Formula	Symmetry	System	Method	Remark	Result	observed
CaZnTeO₅	C2/c, monoclinic	neutral zinc on the tellurium site, 32 atoms per supercell	DD-r2SCANH	doubtful	calculated width of the largest electronic gap close to E_F 1.617 eV	-
SrHgO₂	R3̄m, rhombohedral	neutral mercury on the strontium site, 28 atoms per supercell	PBEsol+D3(BJ)	-	calculated width of the largest electronic gap close to E_F 1.629 eV; calculated E_gap (HOMO-LUMO) 1.629 eV	-
Cs2LiCoC6N6	Fm-3m	neutral C vacancy, 32-atom cell	DD-RSH-CAM	-	calculated width of the largest electronic gap close to E_F 7.203 eV; calculated E_gap (HOMO-LUMO) 7.203 eV; total spin magnetic moment of the cell 2 Bohr magnetons; highest spin magnetic moment among all atomic sites 1.506 Bohr magnetons	-
AgNCO	Cmcm, orthorhombic	substitutional germanium impurity at the oxygen site, substitution level 1/8	HSE06+D3	doubtful: the cell isn't fully relaxed	calculated width of the largest electronic gap close to E_F 1.677 eV; calculated E_gap (HOMO-LUMO) 1.677 eV	undoped AgNCO (Cmcm): optical gap = 4.0 eV (optical)
Cs₂NaGaF₆	R3̄m, rhombohedral	substitutional rubidium impurity at the cesium site (19-fold site), substitution level 1/8	AK13	-	calculated width of the largest electronic gap close to E_F 8.863 eV; calculated E_gap (HOMO-LUMO) 8.863 eV	-
Y₃ScO₆	R3̄, rhombohedral	substitutional indium impurity at the yttrium site, substitution level 1/12	r²SCAN	-	calculated width of the largest electronic gap close to E_F 4.517 eV; calculated E_gap (HOMO-LUMO) 4.517 eV	-
CdGaAsS	R3m, rhombohedral	substitutional chlorine impurity at the sulfur site, substitution level 1/13	LDA	-	calculated width of the largest electronic gap close to E_F 0.374 eV; calculated E_gap (HOMO-LUMO) 0.000 eV	-
Ba2LaTaO6	R-3	Co substituting for Ta, 1 in 4	HSE	doubtful	calculated width of the largest electronic gap close to E_F 1.756 eV	-
MgHgS2	Cm	Cu substituting for Mg (site 2 of 2), 1 in 8	GGA-PBEsol	doubtful: the moment doesn't fit the electron count, so bands are partly filled on this k-mesh	calculated width of the largest electronic gap close to E_F 0.755 eV; calculated E_gap (HOMO-LUMO) 0.000 eV	-
LiCuAl₂Se₄	I4̄, tetragonal	substitutional lead impurity at the lithium site, substitution level 1/8	SG4	-	calculated width of the largest electronic gap close to E_F 1.487 eV; calculated E_gap (HOMO-LUMO) 0.000 eV	-
Pb₂CdSnSe₄	R3̄m, rhombohedral	neutral lead on the tin site, 32 atoms per supercell	mBEEF	-	calculated width of the largest electronic gap close to E_F 0.598 eV; calculated E_gap (HOMO-LUMO) 0.598 eV	-
LiLa₂RuO₆	C2/m, monoclinic	-	PBEsol0	not the ground state	calculated width of the largest electronic gap close to E_F 2.883 eV; calculated E_gap (HOMO-LUMO) 2.883 eV; highest spin magnetic moment among all atomic sites 2.116 Bohr magnetons	LiLa2RuO6 (P21/c): ordered moment = 2.2 μB (powder, for Ru, neutron diffraction)
ordered W₀.₂₅Mo₀.₇₅S₀.₅Se₁.₅	Pm, monoclinic	-	rVV10	-	calculated width of the largest electronic gap close to E_F 0.799 eV; calculated E_gap (HOMO-LUMO) 0.799 eV	-
TiSi3O8	Pmmm	neutral O vacancy (site 2 of 4), 36-atom cell	r²SCAN	-	calculated width of the largest electronic gap close to E_F 0.550 eV; calculated E_gap (HOMO-LUMO) 0.000 eV	-
ordered Ge₀.₆Si₀.₄	I4̄m2, tetragonal	neutral vacancy on the silicon sublattice (site 1 of 2), 30 atoms per supercell	HSE	-	calculated width of the largest electronic gap close to E_F 0.224 eV; calculated E_gap (HOMO-LUMO) 0.000 eV	Ge0.6Si0.4 (alloy, amorphous): optical gap = 1.53 eV (film, hydrogenated (about 10 at.% H), E04 gap (absorption 10^4 cm-1), photothermal deflection spectroscopy)
ordered In₀.₂₅Al₀.₇₅P₀.₇₅As₀.₂₅	P1, triclinic	-	LDA	-	calculated width of the largest electronic gap close to E_F 1.446 eV; calculated E_gap (HOMO-LUMO) 1.446 eV	-
RbSbTe₂	R3̄m, rhombohedral	-	TPSSh	-	calculated width of the largest electronic gap close to E_F 1.267 eV; calculated E_gap (HOMO-LUMO) 1.267 eV	-
AsSeCl	-	freestanding sheet	PBEsol+D3(BJ)	-	calculated width of the largest electronic gap close to E_F 1.449 eV; calculated E_gap (HOMO-LUMO) 1.449 eV	-
rock-salt burnt lime	Fm3̄m, cubic	substitutional bromine impurity at the oxygen site, substitution level 1/16	WC	doubtful: the moment doesn't fit the electron count, so bands are partly filled on this k-mesh	calculated width of the largest electronic gap close to E_F 3.374 eV; calculated E_gap (HOMO-LUMO) 0.000 eV	undoped CaO (Fm-3m): band gap = 7.0 eV
rock-salt baria	-	substitutional hafnium impurity at the barium site, substitution level 1/16	HSE	-	calculated width of the largest electronic gap close to E_F 3.049 eV; calculated E_gap (HOMO-LUMO) 0.000 eV	undoped BaO (NaCl structure, Fm-3m): band gap = 3.98 eV (2 K, direct, at X)
wurtzite-stannite copper zinc silicon selenide	-	-	DD-r2SCANH	-	calculated width of the largest electronic gap close to E_F 1.753 eV; calculated E_gap (HOMO-LUMO) 1.753 eV	band gap = 2.2 eV (orthorhombic, wurtzite-derived)
Ti₂VO₆	P4₂/mnm, tetragonal	neutral vacancy on the vanadium sublattice, 36 atoms per supercell	GAM	-	calculated width of the largest electronic gap close to E_F 1.035 eV; calculated E_gap (HOMO-LUMO) 0.000 eV	-
GeBi₂Te₄	R3̄m, rhombohedral	-	HISS	-	calculated width of the largest electronic gap close to E_F 1.129 eV; calculated E_gap (HOMO-LUMO) 1.129 eV	optical gap = 0.23 eV (298 K)
niobium oxide tribromide	P4̄2₁m, tetragonal	substitutional selenium impurity at the bromine site (1-fold site), substitution level 1/24	HSE06+D3	-	calculated width of the largest electronic gap close to E_F 1.517 eV; calculated E_gap (HOMO-LUMO) 1.517 eV; total spin magnetic moment of the cell 1 Bohr magnetons; highest spin magnetic moment among all atomic sites 0.582 Bohr magnetons	-